1. InF3 (Pm-3m): LDA theoretical band gap 3.59 eV [measured: InF3 (R-3c): band gap = 8.2 eV]
2. 2H-BaMnO3 (P63/mmc), NM calculation: PBE theoretical band gap 0.00 eV
3. B20 NiSi: revTPSS theoretical band gap 0.00 eV [measured: NiSi (Pnma): band gap = 0 eV (metallic, no gap)]
4. 2H-WSe2: PBE theoretical band gap 0.99 eV [measured: band gap = 1.2 eV (indirect)]
5. 3C-SiC, ε = +3% along [110], all other strain components zero: HSE06@PBE theoretical band gap 2.07 eV [measured: unstrained SiC (3C, zincblende, F-43m): band gap = 2.4 eV (298 K)]
6. copper oxide CuO (P42/mnm): BLYP theoretical band gap 0.00 eV
7. lutetium indium gallium oxide LuInGa2O6 (P-3m1): PBE theoretical band gap 1.79 eV
8. indium gallium arsenide In3GaAs4 (P-43m): HSE06 theoretical band gap 0.27 eV [measured: In0.75Ga0.25As (alloy, F-43m): band gap = 0.57 eV (12 K, band-to-band photoluminescence peak)]
9. HfSiC2 (P63mc): WC theoretical band gap 1.02 eV
10. magnesium cadmium zinc oxide MgCdZn2O4 (P4mm): r2SCAN+rVV10 theoretical band gap 0.00 eV
11. ZrHf2SSe5 (P3m1), -0.5% uniaxial strain along [0001]: LDA theoretical band gap 0.33 eV
12. indium aluminum antimonide In2AlSb3 (Cm), Cm-ordered, unlike-pair fraction 44%: revTPSS theoretical band gap 0.43 eV